| Formula | Symmetry | System | Theory | Remark | Result | expt. |
|---|---|---|---|---|---|---|
| orthorhombic ZrCrSb | Pnma, no. 62 | +1.6% axial strain in the [010] direction | PBEsol+U | - | maximum atom-resolved spin moment 3.852 μB | - |
| orthorhombic CrB2 (chromium diboride) | Cmmm, no. 65 | 90° spin-spiral state | DFT-PBEsol | - | maximum atom-resolved spin moment 1.118 μB; ΔE relative to the FM-initialised state -29.40 meV per Cr atom; DOS near E_F (about ±0.4 eV) 0.597 states/eV per atom | CrB2 (hexagonal C32 (AlB2-type), P6/mmm): ordered moment 0.5 μB (single crystal, for Cr, neutron scattering) |
| CeBr3 | P63/m | - | MS0 | - | maximum atom-resolved spin moment 0.914 μB | - |
| rhombohedral FrCrTe2 | R-3m, no. 166 | keeping the FrCrSe2 lattice | MS2 | - | maximum atom-resolved spin moment 2.939 μB | - |
| elpasolite Cs2NaSmCl6 | - | under 4 GPa pressure | PBEsol+SOC | - | maximum atom-resolved spin moment 4.955 μB; largest orbital moment magnitude on any atom 2.417 μB | - |
| trippkeite (copper(II) metaarsenite) | - | +1.5% isotropic strain within the (110) plane | DFT-r2SCAN | - | maximum atom-resolved spin moment 0.679 μB | - |
| rhombohedral Ca3NiMnO6 | R-3c, no. 167 | -1.2% isotropic strain within the (11-20) plane | DFT-HSE06 | not the ground state | maximum atom-resolved spin moment 2.888 μB; median energy of optical excitations 9.583 eV | unstrained Ca3NiMnO6 (R-3c): ordered moment 2.2 μB (for Mn, neutron powder diffraction) |
| tetragonal Sr2LaRuO6 | P4/mmm, no. 123 | - | MVS | - | maximum atom-resolved spin moment 2.286 μB | - |
| rhombohedral GdAgO2 | R-3m, no. 166 | - | DFT-HSE06 | - | maximum atom-resolved spin moment 6.839 μB | - |
| tetragonal HgMn6Se7 | I-4m2, no. 119 | - | LAK | - | maximum atom-resolved spin moment 4.501 μB | - |
| trigonal RbCrSe2O8 | P-3, no. 147 | 120° spin-spiral state | DFT-PBEsol | - | maximum atom-resolved spin moment 2.692 μB; ΔE relative to the FM-initialised state -5.549 meV per Cr atom | - |
| monoclinic NiC2N2SeS | Cm, no. 8 | collinear up-up-down state | mTASK | - | maximum atom-resolved spin moment 1.535 μB | - |
| rhombohedral Y2CoCrO6 | R-3, no. 148 | - | vdW-DF-cx | - | maximum atom-resolved spin moment 2.542 μB | - |
| V2SSe3 | Pmm2 | - | r²SCAN+rVV10 | - | maximum atom-resolved spin moment 1.142 μB | - |
| orthorhombic V4CdO10 | Amm2, no. 38 | uniaxially strained by +1.5% along [001], zero transverse strain | DFT-HSE06 | - | maximum atom-resolved spin moment 0.778 μB | - |
| cubic InMn4NiSe8 | F-43m, no. 216 | - | HSE12 | doubtful | maximum atom-resolved spin moment 4.242 μB | - |
| ilmenite-type manganese metagermanate | - | - | r²SCAN+rVV10 | - | maximum atom-resolved spin moment 4.505 μB | ordered moment 4.6 μB (for Mn, 4.2 K, time-of-flight neutron powder diffraction) |
| tetragonal Cs2FeBrF6 | I4/mmm, no. 139 | alternating spin-up and spin-down (001) planes | DFT-r2SCAN | - | maximum atom-resolved spin moment 4.217 μB; E − E_FM (reference started ferromagnetic) -0.28 meV per Fe atom | - |
| orthorhombic Cs3RbIr2Cl2Br10 | Pmm2, no. 25 | under 4 GPa pressure | DFT (LDA) | doubtful: the smearing may have much effect on the result | maximum atom-resolved spin moment 0.001 μB | - |
| Cr2AgS4 | Fd-3m | spins up-up-down-down | AM05 | - | maximum atom-resolved spin moment 2.628 μB; ΔE relative to the FM-initialised state 114.2 meV per Cr atom | - |
| tetragonal Sc5MnPd4 | P4/mmm, no. 123 | alternating spin-up and spin-down (100) planes | DFT-HSE06 | doubtful | maximum atom-resolved spin moment 3.862 μB | - |
| FePSe | Immm | on the lattice of TiPSe | DFT-HSE06 | - | maximum atom-resolved spin moment 3.217 μB | - |
| ScBiFe2O6 | R3 | spins ferromagnetic | DFT-r2SCAN | - | maximum atom-resolved spin moment 3.880 μB | - |
| triclinic CuV2O6 (copper metavanadate) | P-1, no. 2 | - | PBEsol+U | - | maximum atom-resolved spin moment 0.677 μB | ordered moment 0.72 μB (triclinic, for Cu, 0 K, powder neutron diffraction with NMR extrapolation) |
| rhombohedral ScTi2VO6 | R3, no. 146 | - | DFT-HSE06 | doubtful | maximum atom-resolved spin moment 2.448 μB | - |
| VAu2 | Cmcm | -1.5% biaxial strain in the (001) plane, other dimensions held | DFT-r2SCAN | - | maximum atom-resolved spin moment 2.097 μB | - |
| O | P41212 | at 4 GPa | SCAN+rVV10 | - | maximum atom-resolved spin moment 0.837 μB | - |
| rhombohedral FeTlO3 | R-3, no. 148 | shear strain of +2.25% between the [1-100] and [11-20] directions | DFT-PBEsol | - | maximum atom-resolved spin moment 1.917 μB; strain-induced change in total energy 1.080 meV/atom; shear stress component 1.117 GPa | - |
| cubic PuS (plutonium monosulfide) | Pm-3m, no. 221 | - | HSEsol | - | maximum atom-resolved spin moment 5.660 μB | - |
| BaFeSeO6 | P312 | - | WC | - | maximum atom-resolved spin moment 1.754 μB | - |
| Mg4NiO5 | C2/m | spins up-up-down | WC | - | maximum atom-resolved spin moment 1.555 μB; energy measured from the state obtained with initially parallel spins 5.682 meV per Ni atom | - |
| monoclinic GdNbO4 (gadolinium niobate) | C2/c, no. 15 | -1% axial strain in the [010] direction | PBE0 | - | maximum atom-resolved spin moment 6.940 μB | - |